Simulation summary

Formula  Symmetry  System  Functional  Remark  Result  expt.
Co₅BiO₈  R-3m  -  PBE+U  -  volume per atom 11.6 Å³ per atom  -
CaNi5  P6/mmm  -  PBEsol  -  density of electronic states g(E) within roughly 0.2 eV on either side of the Fermi level 1.292 states/eV per atom; near-EF spin polarization -39.76 %; maximum local spin moment 0.462 μB  -
LiH₃O₂  C2/m  -  rev-vdW-DF2  doubtful  mh* (harmonic average over directions) 3.378 m_e  -
AuVF₆  R-3  -  PET-MAD-S 1.6+D3(BJ) (machine-learned potential)  -  E_form -2.31 eV/atom  -
Fe₅Sn₇  I4mm  -  PBEsol+DMFT  -  highest long-lived on-site d-electron moment in the paramagnetic (PM) phase 1.677 μB; highest instantaneous on-site magnetic moment of the d electrons 2.252 μB; quasiparticle mass enhancement factor m*/mb 3.578  -
Al₅N₃O₃  Pmm2  -  evGW0@r2SCAN  -  calculated smallest valence-to-conduction band gap at the same k-point 6.380 eV  -
Fe₇Al  Fm-3m  -  PBEsol+SOC  doubtful: the result may owe much to the strain of another method's geometry  maximum local spin moment 2.183 μB  -
GaSbO₄  P1  -  PET-MAD-S 1.6+D3(BJ) (machine-learned potential)  -  volume per atom 12.4 Å³ per atom  -
antiperovskite Co₄N  -  (001) plane strained biaxially by +2.25%, remaining dimensions unchanged  SevenNet-l3i5 (machine-learned potential)  -  E_strain 13.97 meV atom⁻¹; mean in-plane normal stress in the tension-positive convention 9.325 GPa  -
C₁₀H₆S₂  P-1  -  HSE06+D3  -  volume per atom 11.6 Å³ per atom  volume 11.80 Å³/atom (298 K, diffraction)
WTaCo₃Ir  R3m  -  r2SCAN  -  volume per atom 13.0 Å³ per atom  -
Sc₂AuS  Cmcm  -  r2SCAN  -  volume per atom 19.3 Å³ per atom  -
PtCu  Cmmm  -  vdW-DF3-opt1  doubtful: it includes the strain energy of another functional's geometry  E_form -0.10 eV/atom  -
Ag₂In₂GaSn₃  C222  biaxially strained by +2% in the (100) plane  PET-OMat-S (machine-learned potential)  -  volume per atom 24.4 Å³ per atom  -
Mg2GeSe4  Fd-3m  +1.5% biaxial strain in the (001) plane  HSE06  -  calculated smallest valence-to-conduction band gap at the same k-point 0.205 eV; E_strain 1.872 meV atom⁻¹; mean in-plane normal stress in the tension-positive convention 0.905 GPa  unstrained Mg2GeSe4 (orthorhombic, Pnma): band gap 2.02 eV (single crystal)
VNb  Pmm2  -  HISS  doubtful: it relaxed to a cell whose proportions differ from the given one's by over 8%  volume per atom 15.6 Å³ per atom  -
orthorhombic-I HfO₂  -  +2% [100] uniaxial strain  r2SCAN  -  cell length a 5.141 Å; lattice constant b 9.916 Å; c 5.186 Å; density 10.58 g/cm3; average nearest-neighbor distance 2.072 Å; shortest bond length from Hf to its first coordination sphere 2.035 Å  HfO2 (Pbca): a = 5.06, b = 10.017, c = 5.228 Å (diffraction, on the paper's own axes); unstrained HfO2 (phase not stated): density 10.2 g/cm³
ZrTa2Ti3Ge2Si  Amm2  -  rSCAN  -  density of electronic states g(E) within roughly 0.2 eV on either side of the Fermi level 0.311 states/eV per atom  -
MgAg₂ZrSe₄  I-4  -  AM05  -  conduction-band effective mass 0.77 m_e  -
MnMoPtNi  Pmmm  -  MACE-MPA-0 (machine-learned potential)  -  bulk elastic modulus 204 GPa  -
NaYPo₂  R-3m  -  HSE06  -  calculated Eg 1.51 eV  -
TlS  I4/mcm  same cell size and shape as TlSe  B3LYP  -  calculated Eg 2.12 eV  unstrained TlS (I4/mcm): band gap 0.9 eV
Ag₄Au₅Zn  P2/m  -  PET-OMat-S (machine-learned potential)  without LO-TO splitting  maximum zone-center phonon frequency (no LO-TO splitting) 166 cm-1  -
ordered Sc₄RuZn₀.₅Cd₀.₅  I4/mmm  -  PBEsol  -  E_form -0.29 eV/atom  -